Calculated properties

TiMn2 (P63/mmc)
functional: PBEsol
volume: 12 Å³/atom
experimental value: volume = 13.38 Å³/atom (diffraction)

YNiSb (F-43m)
functional: PBE
volume: 22 Å³/atom
experimental value: volume = 20.96 Å³/atom (diffraction)